Calculations on OsCl4 (osmium(IV) chloride) [Cmmm] (-1% biaxial strain in the (001) plane) with HSE06+D3 yield a largest atomic spin magnetic moment of 1.477 μB, a strain energy of 0.615 meV atom⁻¹ and an average in-plane stress (σxx + σyy)/2 (tensile > 0) of -0.226 GPa. Calculations on Cu2MnGeS4 [I-42m] with WC yield a largest atomic spin magnetic moment of 4.353 μB. Experimentally, Cu2MnGeS4 (Pmn21) has an ordered moment of 4.3 μB (for Mn, neutron diffraction). Calculations on EuOBr (europium(III) oxybromide) [P4/nmm] (+0.8% uniaxial strain along [001]) with HSE06+D3(BJ) yield a largest atomic spin magnetic moment of 5.913 μB. With PBE, we obtain for HfV2Sn3 [Cmcm] a largest atomic spin magnetic moment of 0.000 μB. With r2SCAN, we obtain for Rb2PuO2Cl4 [C2/m] a largest atomic spin magnetic moment of 1.623 μB. With HSEsol, we obtain for Fe5Ir [Amm2] (remark: doubtful) a largest atomic spin magnetic moment of 3.031 μB. With HSEsol, we obtain for LaCoNb2O7Br [P4/mmm] (-0.75% biaxial strain in the (001) plane) a largest atomic spin magnetic moment of 2.689 μB. With HSE06, we obtain for Mn4Ir3PtSn4 [P-43m] (spins tetrahedral) a largest atomic spin magnetic moment of 4.175 μB and a relative total energy (ferromagnetic start = 0) of -67.51 meV per Mn atom.